Within DFT-PBEsol, GeSiN2O [No. 4] (+3% biaxial strain in the (100) plane) is found to have an electron effective mass m* of 0.46 m₀.

Within DFT-PBEsol, ordered InTe0.5S0.5 [No. 46] is found to have a lattice constant a of 6.746 Å, a lattice constant b of 8.123 Å, a lattice parameter c of 8.098 Å, a ρ of 5.827 g cm⁻³ and a mean distance to the closest neighbouring atom of 2.796 Å.

ZnTe [No. 160] was studied in AM05+U, where its calculated min. direct gap equals 1.652 eV. When ZnTe (zincblende, F-43m) is measured, the band gap is 2.3 eV.

fcc Au was studied in RPBE, where its N(E) within ~0.2 eV of E_F equals 0.290 states/eV per atom, its Fermi velocity averaged over the Fermi surface equals 13.59 10⁵ m/s, its Voigt–Reuss–Hill shear modulus equals 19.99 GPa, its VRH Young's modulus equals 56.79 GPa, its C11 equals 131.8 GPa and its C12 equals 112.9 GPa. Experiment gives it a shear modulus of 27.5 GPa, a Young's modulus of 79 GPa, a C11 of 192.9 GPa (fcc, single crystal, 298 K) and a C12 of 157 GPa (fcc, single crystal, 298 K).

TiWCN [No. 160] was studied in DFT (LDA), where its volume per atom equals 10 Å3/atom.

Within DFT-PBE, a sheet of As2Te3 (-1.5% uniaxial strain along a shortest lattice vector) is found to have an ionisation energy of 4.5 eV.

Ge3As4 [No. 215] was studied in DFT-PBE, where its bulk modulus B equals 47 GPa.

Within SCAN, wurtzite GaSb (at 2 GPa) is found to have a calculated min. direct gap of 0.204 eV. When GaSb (P63mc) is measured, the band gap is 0.84 eV (nanostructure, monochromated valence EELS onset).

HfPt3Si4 [No. 6] was studied in DFT-PBEsol, where its N(E) within ~0.2 eV of E_F equals 0.487 states/eV per atom.

Within DFT-PBE, a sheet of Bi2SeTe2 (-1% uniaxial strain in its plane, at right angles to a shortest lattice vector) (remark: doubtful: the k-points may have missed a band edge, or a crossing of bands) is found to have an ionisation energy of 5.9 eV.

Within MACE-MPA-0 (machine-learned potential), ordered NaBiS1.5Se0.5 [No. 44] is found to have a volume per atom of 25 Å3/atom.

Within rSCAN, scacchite (MnCl2) [R-3m] (remark: not the ground state) is found to have a net magnetization of 1.7 μB/atom.

LaYSc2O6 [I-42m] (+1% biaxial strain in the (110) plane) was studied in DFT (LDA), where its volume per atom equals 12 Å3/atom.

Within PET-MAD-S 1.6 (machine-learned potential), ordered Cd0.25Zn0.75S [No. 215] (on the lattice of CdZn3Se4) is found to have a bulk modulus B of 36 GPa.

Pb2Zn2SSe3 [Pm] was studied in SevenNet-l3i5 (machine-learned potential), where its volume per atom equals 27 Å3/atom.

Nb3Al5 [No. 47] (-0.75% biaxial strain in the (001) plane) was studied in PET-OMat-S (machine-learned potential), where its strain-induced change in total energy equals 1.244 meV atom⁻¹ and its mean biaxial stress (tension positive) equals -1.600 GPa.

PtNi2 [No. 164] was studied in DFT-PBEsol, where its N(E) within ~0.2 eV of E_F equals 1.567 states/eV per atom, its Fermi velocity averaged over the Fermi surface equals 2.894 10⁵ m/s, its DOS spin polarization near E_F equals -76.24 % and its maximum local spin moment equals 0.792 μB.

Within BLYP, Ti2BiAlO6 [No. 123] (at 5 GPa) is found to have a N(E) within ~0.2 eV of E_F of 0.090 states/eV per atom.

Within MACE-MPA-0 (machine-learned potential), MnSnBi [No. 69] is found to have a wavenumber of the lowest-lying optical phonon at the Brillouin zone centre (negative if imaginary) of 63.42 cm-1.

Y3Sc2InN6 [P2/m] was studied in DFT-PBEsol, where its speed of sound (shear waves, polycrystal) equals 4.467 km/s and its Debye temperature (elastic) equals 626.6 K.

ordered Sn0.5Ge0.5 [No. 44] (+1% biaxial strain in the (010) plane) was studied in DFT-r2SCAN, where its longest Ge–X distance (X = first-shell neighbor) equals 2.669 Å and its out-of-plane strain ε_⊥ for the (010) orientation equals -0.656 %.

Within PET-OMat-S (machine-learned potential), Ti2ZrNbGe2Si6 [No. 21] (-0.8% biaxial strain in the (010) plane) is found to have a strain-induced change in total energy of 1.684 meV atom⁻¹ and a mean biaxial stress (tension positive) of -2.244 GPa.

LiCl [Pm-3m] was studied in PBE+D3 (remark: doubtful: it includes the strain energy of another functional's geometry), where its ΔH_f equals -1.7 eV/atom. In the lab, LiCl (phase not stated) shows a formation enthalpy of -409 kJ/mol, or -2.12 eV/atom (standard enthalpy).

TiMoCoAl [No. 47] (-3% biaxial strain in the (010) plane) was studied in DFT-PBE, where its N(E) within ~0.2 eV of E_F equals 1.079 states/eV per atom, its Fermi velocity averaged over the Fermi surface equals 2.899 10⁵ m/s, its strain-induced change in total energy equals 25.25 meV atom⁻¹ and its mean biaxial stress (tension positive) equals -9.630 GPa.